Simulation summary

According to r2SCAN, RhRu<sub>2</sub>YC (P4/mmm, tetragonal) has a colour CIELAB (L*) of 76, a colour CIELAB (a*) of -2, a colour CIELAB (b*) of 0.00 and a colour CIELAB (C*) of 2.
At the r2SCAN level, BiGa<sub>2</sub>Zr<sub>5</sub> (I4/mcm, tetragonal) shows a states at the Fermi level per eV per atom of its element (Zr 4d) of 1.26, a states at the Fermi level per eV per atom of its element (Ga 4s) of 0.016, a states at the Fermi level per eV per atom of its element (Ga 4p) of 0.24, a states at the Fermi level per eV per atom of its element (Bi 6s) of 0.009 and a states at the Fermi level per eV per atom of its element (Bi 6p) of 0.069.
According to r2SCAN+rVV10, Ti2SeS3 (Pm) has a plasma frequency of 0.65 eV, a rms Fermi velocity of 2.64 ×10⁵ m/s, a resistivity times mean free path of 349 ×10⁻¹⁶ Ω m², a lowest plasma frequency of 0.25 eV, a highest plasma frequency of 0.83 eV and a resistivity times mean free path along best axis of 249 ×10⁻¹⁶ Ω m².
At the r2SCAN level, Ge<sub>2</sub>As<sub>2</sub>O<sub>7</sub> (P-1, triclinic) shows an electrons per atom (filled shells, Ge 4s) of 0.5, a band centre from the valence band top (filled shells, Ge 4s) of -7.97 eV, an electrons per atom (filled shells, Ge 4p) of 1.0, a band centre from the valence band top (filled shells, Ge 4p) of -4.63 eV, an electrons per atom (filled shells, As 4s) of 1.4 and a band centre from the valence band top (filled shells, As 4s) of -6.46 eV.
According to r2SCAN, Bi2Pd(SeO3)4 (P21/c) has an elastic constant (C11) of 59.6 GPa, an elastic constant (C12) of 21.4 GPa, an elastic constant (C13) of 32.7 GPa, an elastic constant (C22) of 52.9 GPa, an elastic constant (C23) of 37.1 GPa and an elastic constant (C33) of 109 GPa.
According to r2SCAN, Ga<sub>2</sub>RbP<sub>5</sub>O<sub>16</sub> (Pc, monoclinic) has a volume of 13.5 Å³/atom. Experiment gives it a volume of 13.42 Å³/atom (diffraction).
According to r2SCAN, YSiF<sub>7</sub> (P2<sub>1</sub>, monoclinic) has a mean electron mass of 7.30 m_e.
According to r2SCAN, TaNbVRu (F-43m) has a volume of 15.6 Å³/atom.